alpha-germanium nitride, -1% isotropic strain within the (0001) plane
functional: GGA-PBEsol
volume: 12.3 Å³/atom

anatase-type tin dioxide
functional: r²SCAN
volume: 13.6 Å³/atom
measured: SnO2 (P42/mnm): volume 11.97 Å³/atom (diffraction)